- rhombohedral Sc$_2$InHf$_2$N$_5$ (space group R$\bar{3}$m): SevenNet-l3i5 (machine-learned potential) volume per atom 12.8 A^3/atom
- tetragonal Hf$_2$SnSiO$_8$ (space group I$\bar{4}$m2): GGA-PBEsol formation energy -2.78 eV atom⁻¹
- tetragonal MgPbO$_2$ (space group P4mm): rev-vdW-DF2 compression modulus 33 GPa
- monoclinic InGa$_3$Al$_2$P$_6$ (space group Cm), +2.4% biaxial strain in the (100) plane: HSE06@PBE calculated lowest direct bandgap 1.789 eV
- orthorhombic Cd$_2$SnMgSe$_4$ (space group Pmm2): GGA-PBE volume per atom 33.8 A^3/atom
- BaSbCl (space group Cc), +1% uniaxial strain along [010]: GGA-PBEsol (remark: without LO-TO splitting) ω$_{max}$(Γ) 159 cm⁻¹
- tetragonal Ni$_2$Zn$_2$SbAs (space group P4mm): SevenNet-l3i5 (machine-learned potential) formation energy -0.15 eV atom⁻¹
- beta-NaS (space group P6$_3$/mmc), +1% biaxial strain in the (0001) plane, other dimensions held: PET-OMat-S (machine-learned potential) ΔE vs. the undeformed cell 1.049 meV per atom, average of the two in-plane principal stresses (tension taken as positive) 0.722 GPa
- AgAlTe2O8 (space group P2/c), on the lattice of AgAlW2O8: r2SCAN meta-GGA calculated bandgap energy 0.00 eV
- SrBa2F6 (space group P-3m1): GGA-PBEsol mass per unit volume 4.842 g/cm³, mean NN distance 2.560 Å, unit-cell parameter a 4.257 Å, c-axis length 10.41 Å, average of the 8 shortest interatomic distances from the Ba site 2.637 Å
- Sr2HfRuO6 (space group I4/m): vdW-DF formation energy -2.88 eV atom⁻¹
- orthorhombic MnCoNi$_2$ (space group Pmmm), -1.6% biaxial strain in the (001) plane: DFT-LDA (remark: not the ground state; doubtful) volume per atom 9.8 A^3/atom
- HfNb2TaSi4 (space group Pmm2): GGA-PBE formation energy -0.34 eV atom⁻¹
- delta-MoN (space group P63mc), +1.6% biaxial strain in the (0001) plane: PET-OMat-S (machine-learned potential) volume per atom 10.3 A^3/atom; vs expt.: unstrained MoN (P63mc): volume = 10.01 Å³/atom (diffraction)
- orthorhombic WMo$_2$N$_3$ (space group Cmc2$_1$), at 10 GPa: optB88-vdW DOS near E$_F$ (about ±0.4 eV) 0.458 states/eV per atom
- rhombohedral TlGaPAs (space group R3m): PET-OMAD-S (machine-learned potential) compression modulus 58 GPa